Benchmark for KSnPS4 (P21/c)

Volume. Calculations give 26.85 Å³/atom with r2SCAN. Experiment gives 24.97 Å³/atom (100 K, diffraction).